* NaBeP (space group Pnma): LAK average volume per atom 14.6 A^3/atom
* Ta4C2PCl (space group R-3m, rhombohedral): r²SCAN+rVV10 average volume per atom 14.3 A^3/atom
* Zn2(Se2)2·11H2O (space group P2_1, monoclinic): r²SCAN+rVV10 average volume per atom 11.7 A^3/atom
* CdTe (space group P6422): r²SCAN average volume per atom 31.4 A^3/atom; vs measured: CdTe (F-43m): volume = 34.01 Å³/atom (diffraction)
* radium hafnium tungsten oxide Ra2HfWO6 (space group I4/mmm, tetragonal): r²SCAN+U average volume per atom 14.6 A^3/atom
* intermetallic MgIn3 (space group P4/mmm, tetragonal): PBE average volume per atom 25.7 A^3/atom
* Cs2PtC2 (space group P-3m1): r²SCAN average volume per atom 29.2 A^3/atom; vs measured: volume = 28.71 Å³/atom (diffraction)
* chromium(II,III) fluoride (space group C2/c, monoclinic): r²SCAN average volume per atom 12.7 A^3/atom; vs measured: volume = 12.87 Å³/atom (diffraction)
* lanthanum gold gallium silicide LaAu2GaSi (space group I4mm, tetragonal): r²SCAN average volume per atom 20.2 A^3/atom
* barium molybdenum rhenium arsenide BaMoRe2As3 (space group Pm, monoclinic): PBE average volume per atom 22.6 A^3/atom
* FePd6C (space group R-3): r²SCAN average volume per atom 13.8 A^3/atom
* cesium thallium cadmium bromide CsTlCd2Br6 (space group P1, triclinic), no spin: r²SCAN average volume per atom 34.7 A^3/atom
* UTe2I2 (space group C2/m, monoclinic): r²SCAN+rVV10 average volume per atom 38.7 A^3/atom
* RbYbI3 (space group Pnma): r²SCAN average volume per atom 42.2 A^3/atom
* BaCrO4 (space group I41/a): PBE average volume per atom 16.1 A^3/atom; vs measured: BaCrO4 (Pnma): volume = 15.38 Å³/atom (diffraction)
* TlAuF2 (space group I4/mcm): r²SCAN average volume per atom 19.3 A^3/atom